Q: What does HSE06@PBE give for GaN?
A: The theoretical smallest direct gap is 2.921 eV.
When it is measured, the band gap is 3.4 eV (hexagonal).

Task: estimate the HSE06@PBE result for SnO₂ in P6₂22.
Answer: theoretical smallest direct gap 3.528 eV
Measurements on SnO2 (P42/mnm) find a band gap of 3.6 eV (n-type).

Q: What does GW (G0W0@PBEsol) give for Al₃GaN₄ in Pm3̄m ((001) in-plane biaxial strain of +2.25%, no out-of-plane cell relaxation)?
A: The theoretical smallest direct gap is 3.024 eV.
In experiments on Al0.75Ga0.25N (alloy, wurtzite, P63mc), the band gap is 5.25 eV (film, 300 K, deep-UV photoluminescence).

Task: estimate the PBE+D3(BJ) result for TiPtS₄ in C2/m (remark: doubtful: the gap is so narrow that the bands may be crossed or inverted).
Answer: theoretical smallest direct gap 0.268 eV

Q: What does PBE0 give for spinel Sn₃N₄?
A: The theoretical smallest direct gap is 2.349 eV.
In experiments on it, the band gap is 1.6 eV (powder, soft X-ray absorption and emission spectroscopy).

Task: estimate the hybrid DFT (HSE06) result for a 2D slab of SbScSe₂Te.
Answer: theoretical smallest direct gap 1.064 eV

Task: estimate the optB88-vdW result for epsilon-InSe (remark: doubtful: the gap is so narrow that the bands may be crossed or inverted).
Answer: theoretical smallest direct gap 0.105 eV
Experiment gives it a band gap of 1.31 eV (4 K, near-band-edge photoluminescence peak).

Task: estimate the GW (G0W0@PBE) result for AlAs (under uniaxial strain of +1.5% in the [001] direction).
Answer: theoretical smallest direct gap 2.624 eV
In the lab, unstrained AlAs (F-43m) shows a smallest direct gap of 3.02 eV (300 K).

Q: What does PBEsol0 give for MgZn₅O₆ in P3̄m1 (under uniaxial strain of -1% in the [112̄0] direction)?
A: The theoretical smallest direct gap is 3.457 eV.

Q: What does DFT (PBE) give for Sr₂BiNbO₆ in I4/m?
A: The theoretical smallest direct gap is 2.243 eV.

Q: What does DFT (PBEsol) give for ScAlAs₂ in P3m1 (at 4 GPa)?
A: The theoretical smallest direct gap is 1.642 eV.

Q: What does DFT (r2SCAN) give for HfZr₂TiO₈ in Pm?
A: The theoretical smallest direct gap is 3.457 eV.